DFT results

Compound; Symmetry; System; lab value; Method; Remark; Highest zone-center phonon [cm⁻¹]
B1 CV; -; under +2.25% shear between [110] and [001]; -; PET-OMat-S (machine-learned potential); without LO-TO splitting; 567
Al2Ga4PSb5; P3m1; -; -; r2SCAN meta-GGA; without LO-TO splitting; 346
Mg3Pd6Sc2Zr; Immm; -; -; PET-OMAD-S (machine-learned potential); without LO-TO splitting; 277
P2Ru2Sc; I4/mmm; -; -; PET-MAD-S 1.6 (machine-learned potential); without LO-TO splitting; 464
ordered BeHgS0.5Te1.5; Pmm2; (001) in-plane biaxial strain of -3%, no out-of-plane cell relaxation; -; PET-OMAD-S+D3(BJ) (machine-learned potential); without LO-TO splitting; 549
ordered CuGa0.5Al0.5Se0.5S1.5; P1; -; -; DFT (PBEsol); without LO-TO splitting; 427
NiB; I41/amd; -; -; PET-OMAD-S (machine-learned potential); without LO-TO splitting; 786
As2KTa; I-42d; -0.8% biaxial strain parallel to (001); -; r2SCAN meta-GGA; without LO-TO splitting; 301
PbSnTe2; R3m; -2.4% [1-100] uniaxial strain; unstrained Pb0.5Sn0.5Te (alloy, cubic rocksalt, Fm-3m): highest zone-centre phonon 41.13 cm⁻¹ (300 K, inelastic neutron scattering); HSE06 hybrid DFT; without LO-TO splitting; 142
AlCo3Mn2; Cmmm; (100) in-plane biaxial strain of +2.25%, no out-of-plane cell relaxation; -; DFT (PBEsol); without LO-TO splitting; 366
Ca2NI; P63/mmc; +3% biaxial strain in the (10-10) plane; -; r²SCAN+D3(BJ)-ATM; without LO-TO splitting; 466
KBeP; P-6m2; -; -; HSEsol; without LO-TO splitting; 630
RbLiZrF6; P312; on the lattice of CsLiZrF6; -; r2SCAN meta-GGA; without LO-TO splitting; 566
MoPt2-type CrNi2; Immm; -; -; DFT (PBEsol); without LO-TO splitting; 290
AsCaCdSbSr; Cmc2_1; +1% [100] uniaxial strain; -; HSE06 hybrid DFT; without LO-TO splitting; 216
As2Rh; P2_1/c; -; -; r2SCAN meta-GGA; without LO-TO splitting; 295
Ca2In2S5; P-3m1; -0.8% biaxial strain in the (0001) plane; -; PET-MAD-S 1.6+D3(BJ) (machine-learned potential); without LO-TO splitting; 409
Cd4SeTe5Zn2; P3m1; -1.5% biaxial strain parallel to (0001); -; Stillinger-Weber (force field); without LO-TO splitting; 291
AuGaS2; I-42d; -; -; DFT (PBEsol); without LO-TO splitting; 347
RbAgSnCl6; P312; on the lattice of CsAgSnCl6; -; PET-OMat-S (machine-learned potential); without LO-TO splitting; 269
MoZr5; C2/m; -; -; MACE-MPA-0 (machine-learned potential); without LO-TO splitting; 139
Cd3Mg2Te6Zn; P-4m2; -; -; DFT (PBEsol); without LO-TO splitting; 283
β-Sn; I41/amd; +0.5% uniaxial strain along [001]; Sn (β-Sn, I41/amd): highest zone-centre phonon 126.6 cm⁻¹ (Γ5 mode, zero-pressure value of fit to pressure data, Raman spectroscopy); r2SCAN meta-GGA; without LO-TO splitting; 127
As3CsHg2Mg2; Pmmm; -; -; PET-OMAD-S+D3(BJ) (machine-learned potential); without LO-TO splitting; 270